compound; space group; system; experimental value; functional; result
InGaAl2N4; Pm; +2% (001) biaxial strain; -; PBE+D3; calculated smallest direct gap 1.504 eV
Ti2NbVSi4; Pmmm; -; -; r²SCAN; formation energy -0.43 eV/atom
FeYAsS; P4/nmm; no spin; -; GGA-PBE; "density of states within about 0.4 eV of the Fermi level 0.583 states/eV per atom; energy relative to the ferromagnetic start -6.63 meV per Fe atom"
Y2HfTiO7; Cm; -; -; GGA-PBE; formation energy -3.44 eV/atom
InTe; P63/mmc; -; InTe (I4/mcm): formation enthalpy -17.2 kcal/mol, or -0.373 eV/atom (298 K); rev-vdW-DF2; formation energy -0.40 eV/atom
scheelite-type KTcO4; -; 3 GPa; KTcO4 (I41/a) at ambient pressure: volume 16.99 Å³/atom (diffraction); r²SCAN; volume 15.4 Å³/atom
LiCu2; I4/mmm; -; -; PET-OMat-S (machine-learned potential); formation energy -0.01 eV/atom
InScN2; P3m1; -; -; GGA-PBEsol; "lattice constant a 3.536 Å; lattice constant c 5.461 Å; density 5.274 g/cm³; mean distance to the nearest neighbour 2.111 Å; shortest distance from N to its first shell of neighbours 2.094 Å; longest distance from N to its first shell of neighbours 2.178 Å"
HfTi2SiO8; C2/m; -1% biaxial strain in the (001) plane; -; MACE-MPA-0 (machine-learned potential); "energy relative to the unstrained cell 2.243 meV/atom; mean in-plane stress, positive in tension -3.453 GPa"
ScInO3; R3c; -; -; GGA-PBE; hole mass (harmonic mean over directions) 1.806 m_e
GaAlSb2; P3m1; -0.5% (10-10) biaxial strain; -; GGA-PBEsol; "lattice constant c 21.12 Å; density 4.929 g/cm³; mean distance to the nearest neighbour 2.644 Å; shortest distance from Ga to its first shell of neighbours 2.633 Å; longest distance from Ga to its first shell of neighbours 2.653 Å; strain normal to the (10-10) plane 0.331 %"
CoAl7; P2/m; +1.5% (001) biaxial strain; -; GGA-PBEsol; "longest distance from Al to its first shell of neighbours 2.934 Å; strain normal to the (001) plane -1.446 %"